Simulation summary

compound; symmetry; case; functional; remark; volume [Å3/atom]; lab value
ordered HgS0.6Se0.2Te0.2; R3m; -; SevenNet-l3i5 (machine-learned potential); -; 24; -
Al1 Co1 Mn6; P4/mmm; -; DFT (LDA); doubtful; 11; -
As1 Co1 Ni1; F-43m; -; OFR2; -; 13; -
Cr1 Pt3; Pmmn; -; PET-OMat-S (machine-learned potential); not the ground state; 15; Cr1 Pt3 (Pm-3m): volume = 14.52 Å³/atom (diffraction)
RhNiCuAl2; P3m1; at 3 GPa; BEEF-vdW; -; 14; -
O2 Se1; Pmc2_1; (100) in-plane biaxial strain of -0.75%; rev-vdW-DF2; doubtful: it relaxed to a cell whose proportions differ from the given one's by over 8%; 14; unstrained O2 Se1 (P42/mbc): volume = 14.58 Å³/atom (139 K, diffraction)
akimotoite (MgSiO3); R-3; (11-20) in-plane biaxial strain of +3%; DFT-r2SCAN; -; 9; unstrained MgSiO3 (R-3): volume = 8.75 Å³/atom (diffraction)
Ag1 Br1 O2 Sr2; R-3m; -; WC; -; 23; -
Ca3Ni8In; R3m; at 5 GPa; PET-OMat-S (machine-learned potential); -; 14; -
ordered In1.25Al0.75NAs; R3m; -; DFT-r2SCAN; -; 19; -
Li3 S1 Se3 Ta1; R3m; -; r2SCAN0; -; 30; -
O7 Sc2 Ti2; Fd-3m; -; DFT-HSE06; -; 11; -
Al3 Co1 Ni1 Ru1; P-3m1; P-3m1 atomic arrangement with 100% mixed pairs; DFT-PBEsol; -; 12; -
Co4 Fe1 Ni12 Pt1; P-1; -1% strain applied along the [100] axis; DFT-PBEsol; -; 11; -
Au4 Cu2 Li3; C2/m; -; PET-OMat-S (machine-learned potential); -; 15; -
Ge4 Nb1 Ta2 Ti3; Amm2; (001) in-plane biaxial strain of +1%; DFT-r2SCAN; -; 16; -
Hf2TiVO8; Pmm2; +1.6% uniaxial strain along [010]; PET-OMat-S (machine-learned potential); -; 13; -
ordered Nb0.8Ta0.2C; I4/m; -; r2SCAN+SOC; -; 11; -
Br6 Ca1 Cr1; R-3; -; DFT-HSE06; -; 29; -
D019 MoCo3; -; -; PET-OMat-S (machine-learned potential); -; 11; volume = 11.69 Å³/atom (diffraction)
C6H6N2OS2; P2_1; 2 GPa; HSE06+D3(BJ); -; 10; C6H6N2OS2 (P21) at ambient pressure: volume = 11.79 Å³/atom (203 K, diffraction)
C6H8N2S2; P2_1/c; 4.5 GPa; r2SCAN+D3(BJ); -; 9; -
Mg1 O12 V5; C2; -1% strain applied along the [100] axis; MACE-MPA-0 (machine-learned potential); -; 14; -
P4 V1; C2/c; (100) in-plane biaxial strain of +0.5%; DFT-PBEsol; -; 15; -
PTe; Cmcm; -; r2SCAN+rVV10; -; 25; -
Cd6 S1 Te5; P3m1; -; DFT-PBEsol; -; 33; -
ordered Al0.5In0.5B4P3Sb2; Pm; -2% strain applied along the [010] axis; DFT-r2SCAN; -; 16; -
Co2 Ni2 Pd1 Si10; R3m; 3 GPa; DFT-HSE06; -; 13; -
Au3 Y1 Zr2; P4/mmm; -; optB88-vdW; -; 21; -
Br4 Cs2 F2 Ti1; C2/m; -; DFT-HSE06; -; 34; -
Ca1 Cs2 Pb2 Te4; C2/m; -; DFT-r2SCAN; -; 42; -
ordered Hf2Pt2Al0.5In0.5Sb; I-4; -; DFT-PBEsol; -; 21; -